Computed values

Q: What does PBEsol+U give for monoclinic barium zinc iridium oxide Ba₃ZnIrO₆ (C2/c, No. 15)?
A: The optical dielectric constant is 6.09, the ionic dielectric constant is 12.0, the refractive index n is 2.47, the birefringence δ is 0.436, the reflectance in the transparent region below the gap is 0.179 and the electronic part of the polarisability (α_el) is 25.0 Å³ per formula unit.

Task: estimate the HSE06 result for triclinic titanium vanadium oxide TiV₃O₈ (P1, No. 1).
Answer: optical dielectric constant 5.33, refractive index n 2.31, birefringence δ 0.233, reflectance in the transparent region below the gap 0.156 and electronic part of the polarisability (α_el) 19.6 Å³ per formula unit

Task: estimate the HSE06 result for triclinic ScPSe₂S₂ (P-1, No. 2).
Answer: optical dielectric constant 5.68, refractive index n 2.38, birefringence δ 0.438, reflectance in the transparent region below the gap 0.167 and electronic part of the polarisability (α_el) 20.9 Å³ per formula unit

Q: What does HSE06 give for monoclinic AgZn(SO₄)₂ (C2/m, No. 12)?
A: The optical dielectric constant is 3.64, the refractive index n is 1.91, the birefringence δ is 0.354, the reflectance in the transparent region below the gap is 0.097 and the electronic part of the polarisability (α_el) is 16.4 Å³ per formula unit.

Task: estimate the r²SCAN+U and PBEsol+U result for Rb2Pd3US6 (Fmmm).
Answer: optical dielectric constant 6.74, ionic dielectric constant 6.89, refractive index n 2.60, birefringence δ 0.713, reflectance in the transparent region below the gap 0.197 and electronic part of the polarisability (α_el) 48.0 Å³ per formula unit

Task: estimate the r²SCAN+U and HSE06 result for Ca5FeO6 (C2/m).
Answer: optical dielectric constant 3.55, ionic dielectric constant 12.6, refractive index n 1.88, birefringence δ 0.006, reflectance in the transparent region below the gap 0.094 and electronic part of the polarisability (α_el) 17.3 Å³ per formula unit

Q: What does r²SCAN and r²SCAN+rVV10 give for monoclinic Ge(BF₄)₂ (C2, No. 5)?
A: The optical dielectric constant is 2.22, the ionic dielectric constant is 9.51, the refractive index n is 1.49, the birefringence δ is 0.070, the reflectance in the transparent region below the gap is 0.039 and the electronic part of the polarisability (α_el) is 8.82 Å³ per formula unit.

Q: What does r²SCAN+U and HSE06 give for monoclinic strontium iron fluoride SrFeF₅ (P2₁/c, No. 14)?
A: The optical dielectric constant is 2.36, the ionic dielectric constant is 7.82, the refractive index n is 1.54, the birefringence δ is 0.038, the reflectance in the transparent region below the gap is 0.045 and the electronic part of the polarisability (α_el) is 7.00 Å³ per formula unit.

Q: What does HSE06 give for CaAs2S4 (P1)?
A: The optical dielectric constant is 6.76, the refractive index n is 2.60, the birefringence δ is 0.593, the reflectance in the transparent region below the gap is 0.197 and the electronic part of the polarisability (α_el) is 25.8 Å³ per formula unit.

Task: estimate the r2SCAN result for monoclinic Bi₂Pd(SeO₃)₄ (P2₁/c, No. 14).
Answer: optical dielectric constant 4.24, ionic dielectric constant 13.1, refractive index n 2.06, birefringence δ 0.139, reflectance in the transparent region below the gap 0.120 and electronic part of the polarisability (α_el) 37.2 Å³ per formula unit

Q: What does HSE06 give for herderite (CaBe(PO₄)F)?
A: The optical dielectric constant is 2.51, the refractive index n is 1.58, the birefringence δ is 0.030, the reflectance in the transparent region below the gap is 0.051 and the electronic part of the polarisability (α_el) is 7.06 Å³ per formula unit.
As measured, CaBe(PO4)F (P21/c) has a refractive index of 1.589 (herderite, at 589 nm, greatest principal value).

Q: What does r²SCAN and r²SCAN+rVV10 give for chalcopyrite-ordered InGaAs₂?
A: The optical dielectric constant is 12.3, the ionic dielectric constant is 2.48, the refractive index n is 3.51, the birefringence δ is 0.016, the reflectance in the transparent region below the gap is 0.309 and the electronic part of the polarisability (α_el) is 19.0 Å³ per formula unit.

Task: estimate the r²SCAN and r²SCAN+rVV10 result for monoclinic platinum tin fluoride PtSnF₆ (C2/m, No. 12).
Answer: optical dielectric constant 2.68, ionic dielectric constant 2.49, refractive index n 1.64, birefringence δ 0.104, reflectance in the transparent region below the gap 0.058 and electronic part of the polarisability (α_el) 9.71 Å³ per formula unit

Task: estimate the r²SCAN+U+rVV10 and HSE06 result for monoclinic oxovanadium(IV) hydroxide (VO(OH)₂) (C2/c, No. 15).
Answer: optical dielectric constant 3.71, ionic dielectric constant 4.28, refractive index n 1.93, birefringence δ 0.263, reflectance in the transparent region below the gap 0.100 and electronic part of the polarisability (α_el) 5.67 Å³ per formula unit
When it is measured, the refractive index is 1.9 (duttonite, at 589 nm, mineral optical data).

Q: What does HSE06 give for Cu2(OH)3Cl (C2/m)?
A: The optical dielectric constant is 3.29, the refractive index n is 1.81, the birefringence δ is 0.034, the reflectance in the transparent region below the gap is 0.084 and the electronic part of the polarisability (α_el) is 9.74 Å³ per formula unit.
In experiments on Cu2(OH)3Cl (atacamite, Pnma), the refractive index is 1.86 (at 589 nm, single value) and the size of the birefringence is 0.047 (single crystal, at 589 nm).

Task: estimate the HSE06 result for monoclinic (NH₄)₂SrFe(CN)₆ (P2₁/c, No. 14).
Answer: optical dielectric constant 2.62, refractive index n 1.62, birefringence δ 0.011, reflectance in the transparent region below the gap 0.056 and electronic part of the polarisability (α_el) 24.7 Å³ per formula unit

Task: estimate the r2SCAN result for orthorhombic germanium(IV) oxide (GeO₂) (Ama2, No. 40).
Answer: optical dielectric constant 2.60, ionic dielectric constant 2.30, refractive index n 1.61, birefringence δ 0.010, reflectance in the transparent region below the gap 0.055 and electronic part of the polarisability (α_el) 4.05 Å³ per formula unit
Experimentally, GeO2 (P42/mnm) has an electronic permittivity of 4.4 (along c). Experimentally, GeO2 (hexagonal, P3121) has a size of the birefringence of 0.04. Experimentally, GeO2 (quartz, P3121) has a refractive index of 1.735.

Q: What does r²SCAN and HSE06 give for tetragonal SrMnPF (P4/nmm, No. 129)?
A: The optical dielectric constant is 5.93, the ionic dielectric constant is 6.13, the refractive index n is 2.44, the birefringence δ is 0.596, the reflectance in the transparent region below the gap is 0.175 and the electronic part of the polarisability (α_el) is 10.9 Å³ per formula unit.

Q: What does r²SCAN and HSE06 give for tetragonal lithium strontium cobalt nitride LiSr₂CoN₂ (P4₂/mnm, No. 136)?
A: The optical dielectric constant is 5.71, the ionic dielectric constant is 9.46, the refractive index n is 2.39, the birefringence δ is 0.081, the reflectance in the transparent region below the gap is 0.168 and the electronic part of the polarisability (α_el) is 15.5 Å³ per formula unit.

Task: estimate the HSE06 result for Cu2MgV2O8 (P21/c).
Answer: optical dielectric constant 4.06, refractive index n 2.01, birefringence δ 0.086, reflectance in the transparent region below the gap 0.113 and electronic part of the polarisability (α_el) 18.5 Å³ per formula unit

Q: What does HSE06 give for orthorhombic BaTeS₃ (Pna2₁, No. 33)?
A: The optical dielectric constant is 6.13, the refractive index n is 2.48, the birefringence δ is 0.105, the reflectance in the transparent region below the gap is 0.180 and the electronic part of the polarisability (α_el) is 21.5 Å³ per formula unit.

Q: What does r²SCAN and r²SCAN+rVV10 give for monoclinic barium yttrium antimonide Ba₃YSb₃ (C2/c, No. 15)?
A: The optical dielectric constant is 10.5, the ionic dielectric constant is 9.31, the refractive index n is 3.25, the birefringence δ is 0.311, the reflectance in the transparent region below the gap is 0.280 and the electronic part of the polarisability (α_el) is 49.1 Å³ per formula unit.

Q: What does HSE06 give for orthorhombic magnesium beryllium oxide MgBeO₂ (Pna2₁, No. 33)?
A: The optical dielectric constant is 2.84, the refractive index n is 1.68, the birefringence δ is 0.011, the reflectance in the transparent region below the gap is 0.065 and the electronic part of the polarisability (α_el) is 3.28 Å³ per formula unit.

Q: What does r2SCAN give for pyrochlore calcium pyroantimonate?
A: The optical dielectric constant is 3.92, the ionic dielectric constant is 7.95, the refractive index n is 1.98, the birefringence δ is 0.000, the reflectance in the transparent region below the gap is 0.108 and the electronic part of the polarisability (α_el) is 16.3 Å³ per formula unit.

Task: estimate the HSE06 result for LiGdSe2 (R-3m).
Answer: optical dielectric constant 6.01, refractive index n 2.45, birefringence δ 0.203, reflectance in the transparent region below the gap 0.177 and electronic part of the polarisability (α_el) 14.2 Å³ per formula unit

Q: What does r2SCAN give for orthorhombic BiMg₂O₂(AsO₄) (Cmcm, No. 63) (remark: has imaginary modes)?
A: The optical dielectric constant is 3.43, the refractive index n is 1.85, the birefringence δ is 0.135, the reflectance in the transparent region below the gap is 0.089, the electronic part of the polarisability (α_el) is 14.0 Å³ per formula unit and the highest polar LO phonon frequency is 965 cm^-1.

Task: estimate the r2SCAN result for orthorhombic Sm(OH)₂Cl (Pnma, No. 62).
Answer: optical dielectric constant 3.35, ionic dielectric constant 6.78, refractive index n 1.83, birefringence δ 0.045, reflectance in the transparent region below the gap 0.086 and electronic part of the polarisability (α_el) 7.80 Å³ per formula unit

Task: estimate the r2SCAN result for hexagonal neodymium heptatantalate (NdTa₇O₁₉) (P-6c2, No. 188).
Answer: optical dielectric constant 5.10, ionic dielectric constant 33.1, refractive index n 2.26, birefringence δ 0.068, reflectance in the transparent region below the gap 0.149 and electronic part of the polarisability (α_el) 46.3 Å³ per formula unit

Task: estimate the r2SCAN result for KCu2NbS4 (Ama2).
Answer: optical dielectric constant 5.01, ionic dielectric constant 5.34, refractive index n 2.24, birefringence δ 0.285, reflectance in the transparent region below the gap 0.146 and electronic part of the polarisability (α_el) 25.8 Å³ per formula unit

Task: estimate the r²SCAN+U and HSE06 result for monoclinic PbFe₃(P₂O₇)₂ (P2₁/c, No. 14).
Answer: optical dielectric constant 3.12, ionic dielectric constant 9.05, refractive index n 1.77, birefringence δ 0.031, reflectance in the transparent region below the gap 0.077 and electronic part of the polarisability (α_el) 26.0 Å³ per formula unit

Q: What does r²SCAN and r²SCAN+rVV10 give for monoclinic Ba₂Te₃O₈ (C2/c, No. 15)?
A: The optical dielectric constant is 2.78, the ionic dielectric constant is 3.96, the refractive index n is 1.67, the birefringence δ is 0.187, the reflectance in the transparent region below the gap is 0.063 and the electronic part of the polarisability (α_el) is 28.0 Å³ per formula unit.

Q: What does HSE06 give for NiTiTeO6 (P-31c)?
A: The optical dielectric constant is 4.48, the refractive index n is 2.12, the birefringence δ is 0.275, the reflectance in the transparent region below the gap is 0.128 and the electronic part of the polarisability (α_el) is 12.6 Å³ per formula unit.